First-principles data

compound & symmetry & case & method & remark & result & lab value \\
\hline
BaPdMnGa & No. 160 & - & SevenNet-0 (machine-learned potential) & - & volume 25.0 A^3/atom & - \\
C6H4BrNO & P21 & at 1 GPa & r2SCAN+D3(BJ) & - & frequency of the lowest Γ-point optical mode (negative values denote imaginary frequencies) 44.51 cm⁻¹ & - \\
CrVAl & No. 107 & - & TM & doubtful: it includes the strain energy of another functional's geometry & E_form -0.17 eV/atom & - \\
CdZrF6 & No. 67 & - & hybrid DFT (HSE06) & - & photon energy at which the absorption coefficient reaches 10 μm⁻¹ 8.206 eV; optical reflectance for 589 nm light 4.731 %; 589 nm refractive index 1.556; k (589 nm) 0.000; 193 nm refractive index 1.708; k (193 nm) 0.000 & - \\
W3S2Se2Te2 & No. 156 & (0001) plane strained biaxially by -1% & HSE12s & doubtful: the gap is so narrow that the bands may be crossed or inverted & calculated Eg^dir 0.343 eV & - \\
Na2AgPS4 & No. 82 & - & DFT (r2SCAN) & - & electron band mass 0.92 m0 & - \\
Ca3TaO6 & No. 12 & (100) plane strained biaxially by +1.5% & AM05 & - & DOS within ~0.2 eV of EF 0.926 states/eV per atom; elastic strain energy 3.661 meV per atom; mean in-plane stress (negative in compression) 2.983 GPa & - \\
OsIn2 & Fddd & - & SOGGA11-X & - & calculated VBM–CBM gap 1.96 eV & - \\
GaSe & No. 139 & - & r2SCAN-L & - & DOS within ~0.2 eV of EF 0.120 states/eV per atom & - \\
Ta4Co3Ni & No. 38 & - & EAM (force field) & without LO-TO splitting & highest phonon wavenumber at q = 0 (without LO–TO splitting) 267 cm⁻¹ & - \\
AgGaS2 & No. 156 & uniaxial strain ε = +1.5% along [11-20] & DFT-PBEsol & - & volume 18.4 A^3/atom & unstrained AgGaS2 (I-42d): volume 21.15 Å³/atom (diffraction) \\
TaTiMo5Pd & No. 71 & keeping the TaTiNb5Pd lattice & vdW-DF2 & - & DOS within ~0.2 eV of EF 1.074 states/eV per atom & - \\
hexagonal TaB2 & - & +3% (10-10) biaxial strain, out-of-plane dimension fixed & DFT (r2SCAN) & - & mean distance to the closest neighbouring atom 2.012 Å; shortest center-to-vertex distance in the Ta coordination polyhedron 2.470 Å; longest Ta bond length in the first coordination shell 2.497 Å & - \\
Y2Ge3Si2 & C2/m & - & DFT (r2SCAN) & - & E_form -0.45 eV/atom & - \\
ordered CuVSe1.5S1.5 & No. 6 & under uniaxial strain of +1.5% in the [001] direction, other dimensions fixed & r2SCAN+D3(BJ) & - & mean distance to the closest neighbouring atom 2.361 Å; shortest center-to-vertex distance in the S coordination polyhedron 2.299 Å; longest S bond length in the first coordination shell 2.413 Å & - \\
C2H6N10O2 & No. 2 & - & TASK & doubtful & electron band mass 5.22 m0 & - \\
Bi2Si3O9 & No. 176 & uniaxial strain ε = +1.2% along [1-100] & PET-OMAD-S (machine-learned potential) & - & elastic strain energy 0.693 meV per atom; uniaxial stress (+ tensile, − compressive) 1.336 GPa & - \\
Ag2MgC2O6 & No. 148 & keeping the Na2MgC2O6 lattice & DFT (r2SCAN) & - & electron band mass 0.57 m0 & - \\
ordered Sc0.4In0.2Ga0.4N & No. 2 & P-1 ordering, 56% unlike pairs & DFT-PBEsol & - & ρ_calc 6.359 g/cc; mean distance to the closest neighbouring atom 2.136 Å; cell parameter a 5.382 Å; unit cell dimension b 5.439 Å; lattice parameter c 8.189 Å & - \\
MnFeHfGe2 & No. 119 & - & DFT-PBEsol & - & ρ_calc 9.909 g/cc; mean distance to the closest neighbouring atom 2.454 Å; cell parameter a 3.732 Å; lattice parameter c 10.46 Å; average of the 5 shortest interatomic distances from the Ge site 2.353 Å & - \\
Y3ScO6 & R-3 & at 16 GPa & DFT (LDA) & - & calculated VBM–CBM gap 4.89 eV & - \\
RhNiPt2Al4 & No. 44 & - & HSEsol & - & calculated VBM–CBM gap 0.00 eV & - \\
α-CV2 & - & - & PBEsol+DMFT & - & largest persistent d-electron local moment in the paramagnet 0.109 μ_B; largest instantaneous d-shell magnetic moment 1.794 μ_B; quasiparticle mass enhancement 1.222 & - \\
Na2CrO4 & No. 148 & (0001) plane strained biaxially by +1% & DFT (r2SCAN) & without LO-TO splitting & highest phonon wavenumber at q = 0 (without LO–TO splitting) 969 cm⁻¹ & - \\
Ag2MnSiS4 & No. 121 & spin spiral with a rotation angle of 120° & DFT-PBEsol & - & calculated VBM–CBM gap 0.97 eV & - \\
UPdSb2 & P4/nmm & +3% biaxial strain in the (001) plane & HSE12s & - & total magnetic moment per atom 0.00 Bohr magnetons per atom & - \\
NaInAs & P-1 & - & DFT-PBEsol & - & DOS within ~0.2 eV of EF 0.100 states/eV per atom & - \\
PtAgSn6 & No. 148 & - & DFT-PBEsol & without LO-TO splitting & highest phonon wavenumber at q = 0 (without LO–TO splitting) 176 cm⁻¹ & - \\
PtSiS & Pca21 & - & DFT-PBEsol & - & E_form -0.82 eV/atom & - \\
Mo4CoRh & No. 216 & - & DFT-PBEsol & without LO-TO splitting & highest phonon wavenumber at q = 0 (without LO–TO splitting) 337 cm⁻¹ & - \\
NbZnGa & No. 194 & - & DFT-PBEsol & - & volume 15.2 A^3/atom & - \\
TaCo2 & No. 227 & - & DFT (r2SCAN) & doubtful & volume 12.8 A^3/atom & volume 12.59 Å³/atom (diffraction) \\